{"formula": "K2TaBiO6", "sg": "#123", "xc": "r2SCAN", "ρ [g/cc]": 6.868, "mean nearest-neighbour (NN) spacing [Å]": 2.182, "cell parameter a [Å]": 4.085, "c-axis length [Å]": 8.176, "average nearest-neighbor distance at the 6-coordinate Bi site [Å]": 2.070}
{"formula": "Ti3GeO8", "sg": "#65", "xc": "HSE06", "theoretical minimum direct band gap [eV]": 3.021}
{"formula": "Y2ScInN4", "sg": "R-3m", "xc": "PBE", "orientationally averaged effective hole mass (harmonic average) [m0]": 0.556}
{"formula": "rock-salt ZrN", "case": "-0.8% uniaxial strain along [001]", "xc": "PBEsol", "density of states within about 0.2 eV of the Fermi energy [states/eV per atom]": 0.331, "avg. Fermi velocity vF [10⁵ m/s]": 10.20}
{"formula": "Mo4STe7", "sg": "#8", "xc": "optB88-vdW", "cell volume per atom [Å³ per atom]": 26}
{"formula": "Ru4GeSi3", "sg": "R3", "case": "+2.4% biaxial strain in the (11-20) plane", "xc": "GW (G₀W₀@PBE)", "remark": "doubtful: the step to a band edge, which was taken from another method's bands, may not hold here", "theoretical band-gap energy [eV]": 0.2}
{"formula": "InGaSb2", "sg": "#216", "xc": "PBEsol", "formation enthalpy [eV per atom]": -0.1}
{"formula": "Na3NbO8", "sg": "#121", "case": "-1% biaxial strain in the (001) plane", "xc": "PBE", "cell volume per atom [Å³ per atom]": 13}
{"formula": "MoAg", "sg": "#65", "xc": "PBE", "density of states within about 0.2 eV of the Fermi energy [states/eV per atom]": 0.672, "avg. Fermi velocity vF [10⁵ m/s]": 5.652}
{"formula": "ScGe2SbTe5", "sg": "#156", "xc": "rev-vdW-DF2", "theoretical band-gap energy [eV]": 0.4}
{"formula": "CdGa2S4", "sg": "#227", "case": "+2.4% uniaxial strain along [001], other dimensions held", "measured": "unstrained CdGa2S4 (I-4): electron mass = 0.19 m_e (single crystal, in the basal plane, 10 K, analysis of measured exciton spectra)", "xc": "mBJ", "electron effective mass [m0]": 0.33}
{"formula": "cubic perovskite PbZrO3", "case": "at 6 GPa", "xc": "HSE06@PBE", "theoretical minimum direct band gap [eV]": 3.493}
{"formula": "rhombohedral GeSe", "sg": "R3m", "measured": "GeSe (orthorhombic layered, Pnma): smallest direct gap = 1.21 eV (300 K, photoreflectance)", "xc": "HSE06@PBE", "remark": "doubtful: the step to a band edge, which was taken from another method's bands, may not hold here", "theoretical minimum direct band gap [eV]": 0.307}
{"formula": "Ti2SnSiO8", "sg": "Pmmm", "case": "at 4 GPa", "xc": "r2SCAN", "theoretical band-gap energy [eV]": 1.7}
{"formula": "TiGeO4", "sg": "#65", "case": "on the lattice of ZrGeO4", "xc": "PET-MAD-S 1.6 (machine-learned potential)", "remark": "without LO-TO splitting", "highest optical phonon frequency at Γ [1/cm]": 703}
{"formula": "MgScTe2I", "sg": "#119", "xc": "PBEsol", "ρ [g/cc]": 4.455, "mean nearest-neighbour (NN) spacing [Å]": 2.819, "cell parameter a [Å]": 4.332, "c-axis length [Å]": 17.93, "average nearest-neighbor distance at the 3-coordinate Te site [Å]": 2.762}